Calculated properties

Formula & Space group & System & Theory & Remark & Result & measured \\
\hline
rhombohedral Ir₄Bi₄TeSe₃ & R3 & - & optB88-vdW & - & formation enthalpy -0.09 eV/atom & - \\
monoclinic Ba₂CN₂BrI & Cm & - & DD-r2SCANH & - & calculated direct band gap 6.464 eV & - \\
SnGe5C2 & R3m & - & DFT (PBEsol) & - & min. optical phonon freq. at Γ (imag. as negative) 48.40 cm^-1 & - \\
orthorhombic Zn₅S₂Se₃ & Imm2 & ε_[010] = +1.2%, uniaxial & DFT (r2SCAN) & - & strain energy 0.833 meV atom⁻¹; applied uniaxial stress (σ > 0 for tension) 1.034 GPa & - \\
rhombohedral manganese metasilicate & R-3 & - & DFT (r2SCAN) & - & magnetic moment per atom 0.00 μ_B/atom & - \\
orthorhombic CoPtGeSi & Pmc2₁ & - & rMS-RPBEl & doubtful: it includes the strain energy of another functional's geometry & formation enthalpy -0.51 eV/atom & - \\
monoclinic CaTlInBr₄ & Cm & - & DFT (r2SCAN) & - & unit-cell parameter a 14.07 angstrom; b 4.273 angstrom; c-axis lattice parameter 9.262 angstrom; density 4.558 g/cm³; mean nearest-neighbor separation 2.976 angstrom; β (conventional cell) 117.4 degrees & - \\
monoclinic Ba₃SrSi₂S₈ & C2 & - & hybrid DFT (HSE06) & - & formation enthalpy -1.75 eV/atom & - \\
orthorhombic CaMgRh₂N₂ & Fmmm & - & AM05 & - & atomic volume 14.2 Å^3/atom & - \\
tetragonal ZrPtIn₅ & P4/mmm & - & mBEEF & doubtful: it includes the strain energy of another functional's geometry & formation enthalpy -0.39 eV/atom & - \\
rhombohedral Hg₄ZnS₅ & R3m & - & HISS & - & calculated direct band gap 1.095 eV & - \\
tetragonal MgLaPdSi₂ & I-4m2 & - & hybrid DFT (HSE06) & - & atomic volume 19.2 Å^3/atom & - \\
tetragonal VCo₃Al₂ & P4/mmm & - & DFT (r2SCAN) & without LO-TO splitting & highest Γ-point phonon frequency 364 cm^-1 & - \\
cubic Fe₃IrN & Pm-3m & - & r2SCAN+rVV10 & - & atomic volume 11.2 Å^3/atom & - \\
trigonal HfPtS₃Te & P3m1 & - & HSE06+D3(BJ) & - & C13 22.38 GPa; C33 50.01 GPa; C44 20.74 GPa; Voigt-Reuss-Hill Poisson ratio ν_VRH 0.234 & - \\
tetragonal Ca₂SeH₂ & I4/mmm & - & DFT (r2SCAN) & - & average electron effective mass 0.50 mₑ & - \\
monoclinic Ru₂Co₂Ni & P2/m & - & DFT (LDA) & - & density of states within about 0.2 eV of the Fermi energy 1.353 states/eV per atom; spin polarization near EF -27.66 %; largest on-site spin moment 1.691 μ_B & - \\
PdPt2Sb2 & R-3m & +2% uniaxial strain along [1-100] & PET-OMat-S (machine-learned potential) & - & strain energy 1.182 meV atom⁻¹; applied uniaxial stress (σ > 0 for tension) 0.999 GPa & - \\
triclinic Al₂AsPSe₆Te₂ & P1 & - & vdW-DF-cx & - & average electron effective mass 0.83 mₑ & - \\
orthorhombic CsMgAgS₂ & Cmme & -1.5% biaxial strain parallel to (010) & DFT (r2SCAN) & - & min. optical phonon freq. at Γ (imag. as negative) 32.17 cm^-1 & - \\
monoclinic lutetium sulfide & C2/c & - & DFT (r2SCAN) & without LO-TO splitting & highest Γ-point phonon frequency 334 cm^-1 & Lu2S3 (R-3c): highest zone-centre phonon 312 cm⁻¹ (doped, highest Raman peak) \\
NaHS & I4/m & -2.4% biaxial strain in the (001) plane & evGW0@r2SCAN & - & calculated Eg 5.29 eV & - \\
monoclinic MgHg₂Se₂Te & Cm & - & PET-OMat-S (machine-learned potential) & - & formation enthalpy -0.49 eV/atom & - \\
monoclinic KHBrI & Pm & - & DFT (LDA) & - & average electron effective mass 0.33 mₑ & - \\